First-principles data

Compound & Space group & measured & Functional & Remark & Formation energy per atom [eV/atom] \\
\hline
ScCr4Sb2 & P4_2nm & - & DFT (PBE) & - & 0.01 \\
TlGaSeTe & C2 & - & MACE-MPA-0 (machine-learned potential) & - & -0.32 \\
Al4PAs2Sb & Pmm2 & - & DFT (PBEsol) & - & -0.36 \\
Fe6ZnSn & P2/m & - & DFT (LDA) & - & 0.23 \\
AlNbO4 & Cmmm & - & DFT (r2SCAN) & - & -3.03 \\
MoZrV2Si4 & Pmm2 & - & DFT (PBEsol) & - & -0.35 \\
ordered HfS1.75Se0.25 & R3m & - & BLYP & - & -1.75 \\
LaRhSi3 & I4mm & - & PET-MAD-S 1.6 (machine-learned potential) & - & -0.88 \\
Y2ScNb & Pmm2 & - & DFT (PBE) & - & 0.27 \\
Ho2MnGa10 & I4/mmm & - & DFT (PBE) & - & -0.28 \\
MnNiP2 & P-3m1 & - & PET-OMat-S (machine-learned potential) & - & -0.48 \\
ScInSi2O7 & C2/c & - & DFT (PBEsol) & - & -2.74 \\
orthorhombic KCNS & - & formation enthalpy = -48.02 kcal/mol (thiocyanate, single crystal) & PET-OMAD-S (machine-learned potential) & - & -0.43 \\
Ga2BAsSb2 & I-4m2 & - & PET-MAD-S 1.6 (machine-learned potential) & - & 0.41 \\
WReS2Te2 & Pmn2_1 & - & PET-OMAD-S (machine-learned potential) & doubtful: it includes the strain energy of another functional's geometry & -0.29 \\
NiAl2B6 & R-3m & - & DFT (PBE) & - & -0.01 \\
AgBiO2 & P6_3/mmc & - & MACE-MPA-0 (machine-learned potential) & - & -0.91 \\
AlGaN2 & P3m1 & - & PBE+D2 & doubtful: it includes the strain energy of another functional's geometry & -1.07 \\
ordered AlSe0.5S0.5 & P-6m2 & - & PBE+D3(BJ) & - & -0.78 \\
B2Al3P2As3 & Imm2 & - & revPBE+D3(BJ) & - & -0.12 \\
CsPbICl2 & P4/mmm & - & AM05 & - & -1.50 \\
ε-LiV2O5 & - & - & DFT (PBEsol) & - & -2.40 \\
LaLuO3 & P3m1 & - & MACE-MPA-0+D3(BJ) (machine-learned potential) & - & -3.71 \\
ZnCl2 & C2/m & ZnCl2 (Pna21): formation enthalpy = -415.1 kJ/mol (at 298 K) & DFT (LDA) & doubtful: it includes the strain energy of another functional's geometry & -1.28 \\
TiSiC2 & P3m1 & - & DFT (PBEsol) & - & -0.14 \\
BaGe2O5 & P-1 & - & SevenNet-0 (machine-learned potential) & - & -2.01 \\
PbGeSb2TeSe4 & Cm & - & DFT (PBE) & - & -0.24 \\
Sr2HfTiO6 & Fm-3m & - & DFT (LDA) & doubtful: it includes the strain energy of another functional's geometry & -3.59 \\
Ba3Cr2MnO9 & C2 & - & PBE+U & - & -2.57 \\
MgNi2Ti2O8 & Cmce & - & PBE+U & - & -2.38 \\
PbSiGe2 & R3m & - & DFT (PBEsol) & doubtful: it includes the strain energy of another functional's geometry & 0.24 \\
Ba3HfTi2O9 & Amm2 & - & SCAN & doubtful: it includes the strain energy of another functional's geometry & -3.59 \\